First-principles data

1. Nb1 W8 Zr2 [C2/m], at 6 GPa: optPBE-vdW density of states within about 0.4 eV of the Fermi level 0.637 states/eV per atom
2. CrNi3 [Pmmn]: PBEsol+DMFT calculated band gap 0.00 eV
3. Ag2 O4 Pb1 Si1 [I-4], at 4 GPa: rMGGAC calculated band gap 1.85 eV
4. N1 Ti1 Y3 [Pm-3m]: GGA-PBEsol (remark: doubtful: two programs disagree under PBEsol) density of states within about 0.2 eV of the Fermi level 1.590 states/eV per atom, largest spin moment on one atom 0.001 μB
5. Cr1 In1 O2 [C2/m]: SCAN+rVV10 (remark: doubtful: it includes the strain energy of another functional's geometry) energy of formation -1.98 eV/atom
6. Au1 O7 S2 Ta1 [Cmcm], fixed AgS2TaO7 cell: HSE06+D3(BJ) calculated band gap 2.88 eV
7. SnSTe [Pm], Pm order with 43% unlike pairs: OFR2 calculated band gap 0.00 eV
8. Co4 Ge5 Ta1 [P4/mmm]: PET-OMat-S (machine-learned potential) (remark: without LO-TO splitting) top optical phonon 224 cm-1
9. Ga3 Sn1 Y4 [Pmm2]: DFT-LDA (remark: doubtful: it includes the strain energy of another functional's geometry) energy of formation -0.73 eV/atom
10. Ni2In-type strontium difluoride, at 12 GPa: GGA-PBEsol volume 12.2 Å³/atom; vs experiment: SrF2 (Fm-3m) at ambient pressure: volume 16.26 Å³/atom (diffraction)
11. Au3 Mn2 Ni1 [Cmmm], fixed Mn2PdAu3 cell: GGA-PBEsol net moment 0.00 μB/atom
12. NiAs-type titanium monosulphide: HSE volume 14.4 Å³/atom; vs experiment: volume 15.18 Å³/atom (diffraction)